Computed values

1. GaIn2N2As (space group P3m1, no. 156), +2% strain applied along the [0001] axis: PBEsol theoretical band gap 0.00 eV
2. intermetallic Ni2AgIn3 (space group Cmmm, no. 65): PET-OMat-S (machine-learned potential) bulk modulus 85 GPa
3. wurtzite BP: GFN1-xTB (tight binding) shear modulus (Hill average) 137.1 GPa, Young's modulus (Hill average) 321.0 GPa, elastic constant C11 360.9 GPa, elastic constant C12 76.57 GPa, elastic constant C13 43.21 GPa, elastic constant C33 417.7 GPa [lab value: BP (F-43m): shear modulus = 136 GPa, Young's modulus = 362 GPa (polycrystal, nanoindentation)]
4. SrPbZr2O6 (strontium lead zirconium oxide) (space group I-42m, no. 121), under biaxial strain of -1.5% in the (001) plane: PBE (remark: doubtful) hole mass (harmonic mean over directions) 1.338 m_e
5. LiSe2NbO7 (space group Cmcm, no. 63): LDA theoretical smallest direct gap 2.425 eV
6. intermetallic Li2Zn (space group P6/mmm, no. 191): PBE formation energy -0.14 eV per atom
7. HfVN2 (hafnium vanadium nitride) (space group P3m1, no. 156): PBE formation energy -1.33 eV per atom
8. Ge3Hf3N8 (space group Cc): PBEsol (remark: doubtful: it includes the strain energy of another functional's geometry) formation energy -0.87 eV per atom
9. ScTaMn4 (space group P-6m2): PBEsol theoretical band gap 0.00 eV
10. intermetallic RbAu (space group Pm-3m, no. 221): PBE0 theoretical band gap 0.81 eV
11. MnBr2 (manganese bromide), sheet: PBEsol electron affinity 4.47 eV
12. intermetallic Cu4AuAgSn4 (space group Pm, no. 6): r2SCAN theoretical band gap 0.00 eV
13. ordered Sn0.5Ge0.25Si0.25O2 (space group R3m, no. 160): PBEsol volume 23.6 Å³ per atom
14. elpasolite YLiCs2Cl6 (space group Fm-3m, no. 225), +2% strain applied along the [110] axis: LDA mean electron effective mass 1.37 electron masses
15. ordered Mg0.5Hg0.5Se0.25Te0.75 (space group Pmm2, no. 25): SevenNet-0 (machine-learned potential) shear modulus (Hill average) 11.12 GPa, Young's modulus (Hill average) 30.29 GPa
16. HfRuTi2O8 (space group C2/m): PBEsol density of states within about 0.4 eV of the Fermi level 0.299 states/eV per atom, spin polarisation near the Fermi level -60.20 %, largest spin moment on one atom 1.340 μB
17. Ga2Al2SnO8 (space group C2/m), +1% uniaxial strain along [001]: mBJ hole mass (harmonic mean over directions) 3.422 m_e
18. In3GaP4 (space group R3m), -2.4% biaxial strain in the (0001) plane, other dimensions held: PBEsol+D3(BJ) hole mass (harmonic mean over directions) 0.188 m_e, energy relative to the unstrained cell 15.62 meV/atom, mean in-plane stress, positive in tension -4.628 GPa
19. PtS2 (platinum sulfide) (space group P-3m1, no. 164), +1.6% strain applied along the [1-100] axis: r2SCAN+rVV10 (remark: doubtful: it relaxed to a cell whose proportions differ from the given one's by over 8%) energy relative to the unstrained cell 2.433 meV/atom, uniaxial stress, positive in tension 2.619 GPa
20. ScInAlN3 (scandium indium aluminum nitride) (space group I4mm, no. 107), under biaxial strain of +0.5% in the (001) plane: PET-OMat-S (machine-learned potential) energy relative to the unstrained cell 0.486 meV/atom, mean in-plane stress, positive in tension 1.377 GPa
21. P2Se5 (space group Fdd2), +1.2% biaxial strain in the (100) plane: PBEsol volume 28.4 Å³ per atom [lab value: unstrained P2Se5 (P21/c): volume = 26.97 Å³/atom (295 K, diffraction)]
22. MgGeN2 (space group P3m1, no. 156), +4.5% shear, axes [1-100] and [0001]: PBEsol energy relative to the unstrained cell 4.168 meV/atom, shear stress 2.480 GPa
23. FeSi (iron silicide) (space group Fm-3m, no. 225): r2SCAN (remark: not the ground state) net magnetic moment 1.22 μB per atom [lab value: FeSi (phase not stated): saturation moment per atom = 0.1 μB (5 K, disordered alloy, per Fe atom, magnetisation measurements)]
24. intermetallic PtZnSn8 (space group C222, no. 21): PET-OMat-S (machine-learned potential) shear modulus (Hill average) 14.89 GPa, Young's modulus (Hill average) 40.33 GPa
25. Sc3Co4Ge4 (scandium cobalt germanide) (space group Immm, no. 71): PBE formation energy -0.62 eV per atom
26. marcasite-type RuSb2 (space group Pnnm), +1.5% biaxial strain in the (100) plane, other dimensions held: PET-OMat-S (machine-learned potential) energy relative to the unstrained cell 7.125 meV/atom, mean in-plane stress, positive in tension 3.381 GPa
27. VGaS2Se2 (space group Pm, no. 6): PBE+D3(BJ) formation energy -0.56 eV per atom
28. Mg4GeSiO8 (space group P3m1), +0.8% uniaxial strain along [0001]: PET-MAD-S 1.6 (machine-learned potential) volume 10.7 Å³ per atom
29. SnZnTe2 (tin zinc telluride), sheet: PBE0@PBE (remark: doubtful) ionization potential 6.50 eV
30. GeSiCSn (space group Pmm2): PBEsol lattice constant a 3.239 Å, lattice constant b 3.966 Å, lattice constant c 5.554 Å, density 5.386 g/cm³, mean distance to the nearest neighbour 2.114 Å
31. PtP2 (space group C2/c): TPSS (remark: doubtful: it includes the strain energy of another functional's geometry) formation energy -0.51 eV per atom
32. SnPtS4 (tin platinum sulfide) (space group C2/m, no. 12), under biaxial strain of +2% in the (100) plane: GW (G₀W₀@PBE) theoretical smallest direct gap 1.748 eV